First-principles data

B2 YCu by B3LYP → cell volume per atom 21.8 Å^3/atom
chalcopyrite AgInSe2 (I-42d) by GGA-PBE → cell volume per atom 28.9 Å^3/atom; vs experiment: volume = 27.00 Å³/atom (diffraction)
Na2SrGeS4 (R3c) by rev-vdW-DF2 → cell volume per atom 23.2 Å^3/atom; vs experiment: volume = 23.15 Å³/atom (296 K, diffraction)
post-perovskite CaPtO3 by GGA-PBE → cell volume per atom 11.8 Å^3/atom; vs experiment: volume = 11.40 Å³/atom (diffraction)
SbSeI (Pnma) by GGA-PBEsol → cell volume per atom 30.8 Å^3/atom; vs experiment: volume = 31.15 Å³/atom (diffraction)
eulytite-type Bi4Ge3O12 by vdW-DF2 → cell volume per atom 16.9 Å^3/atom; vs experiment: volume = 15.34 Å³/atom (diffraction)
KV2O4(IO3)3 (Ima2) by AM05 → cell volume per atom 15.1 Å^3/atom; vs experiment: volume = 15.30 Å³/atom (293 K, diffraction)
Tl3CuNb2Se12 (P21/c) by r²SCAN → cell volume per atom 27.8 Å^3/atom; vs experiment: volume = 26.09 Å³/atom (175 K, diffraction)
CaMg2Bi2 (P-3m1) by GGA-PBE → cell volume per atom 30.7 Å^3/atom; vs experiment: volume = 29.57 Å³/atom (173 K, diffraction)
ZrI3 (Pmmn) by r2SCAN+D4 → cell volume per atom 39.8 Å^3/atom; vs experiment: ZrI3 (P63/mcm): volume = 37.78 Å³/atom (diffraction)
C15 HfV2 (Fd-3m) by r²SCAN → cell volume per atom 16.8 Å^3/atom; vs experiment: volume = 16.80 Å³/atom (diffraction)
Dy2S3 (Pnma) by HSE → cell volume per atom 21.4 Å^3/atom; vs experiment: volume = 21.38 Å³/atom (diffraction)
CeN (Fm-3m) by PET-OMATPES (a learned potential that was trained on r2SCAN), at its own relaxed structure and not DFT's → cell volume per atom 16.0 Å^3/atom; vs experiment: volume = 15.73 Å³/atom (diffraction)
CrB-type ZrNi by r²SCAN → cell volume per atom 16.5 Å^3/atom; vs experiment: volume = 16.65 Å³/atom (diffraction)
Cs2HgSn3S8 (P212121) by r2SCAN+D4 → cell volume per atom 30.9 Å^3/atom; vs experiment: volume = 30.25 Å³/atom (293 K, diffraction)
antifluorite Li2Se (Fm-3m) by SCAN → cell volume per atom 17.7 Å^3/atom; vs experiment: volume = 18.05 Å³/atom (diffraction)
LaTe3 (Cmcm) by rev-vdW-DF2 → cell volume per atom 32.1 Å^3/atom
antiperovskite MgNi3C by LDA → cell volume per atom 10.4 Å^3/atom
orthorhombic LaScO3 (Pnma) by PBE0 → cell volume per atom 13.2 Å^3/atom; vs experiment: volume = 13.31 Å³/atom (diffraction)
γ-Ag2WO4 (Fd-3m) by revTPSS → cell volume per atom 14.5 Å^3/atom
rock-salt SrSe (Fm-3m) by optB86b-vdW → cell volume per atom 30.4 Å^3/atom; vs experiment: volume = 30.23 Å³/atom (diffraction)
OsGe2 (C2/m) by vdW-DF3-opt2 → cell volume per atom 15.8 Å^3/atom
β-Ga2Se3 (Cc) by revPBE → cell volume per atom 27.5 Å^3/atom; vs experiment: volume = 24.56 Å³/atom (diffraction)
kyawthuite (BiSbO4) by MS2 → cell volume per atom 13.1 Å^3/atom; vs experiment: volume = 12.86 Å³/atom (293 K, diffraction)
RhGa3 (P42/mnm) by PET-OMATPES (a learned potential that was trained on r2SCAN), at its own relaxed structure and not DFT's → cell volume per atom 17.3 Å^3/atom; vs experiment: RhGa3 (Cmc21): volume = 15.56 Å³/atom (diffraction)
tetragonal BiOI (P4/nmm) by GGA-PBE → cell volume per atom 28.1 Å^3/atom; vs experiment: volume = 24.34 Å³/atom (295 K, diffraction)
Nd10OSe14 (I41/acd) by PBE+D3 → cell volume per atom 24.9 Å^3/atom; vs experiment: volume = 25.10 Å³/atom (293 K, diffraction)
cubic CaTiO3 (Pm-3m) by r2SCANh → cell volume per atom 11.3 Å^3/atom; vs experiment: CaTiO3 (Pnma): volume = 11.18 Å³/atom (diffraction)
K2Si4O9 (P63/m) by vdW-DF2 → cell volume per atom 12.7 Å^3/atom; vs experiment: volume = 12.00 Å³/atom (diffraction)
Pd2Al (Pnma) by optB88-vdW → cell volume per atom 14.7 Å^3/atom
alpha-BeCl2 (Ibam) by BEEF-vdW → cell volume per atom 24.5 Å^3/atom; vs experiment: volume = 22.58 Å³/atom (diffraction)
C40 NbSi2 (P6222) by PBE+D3 → cell volume per atom 14.2 Å^3/atom; vs experiment: volume = 14.60 Å³/atom (diffraction)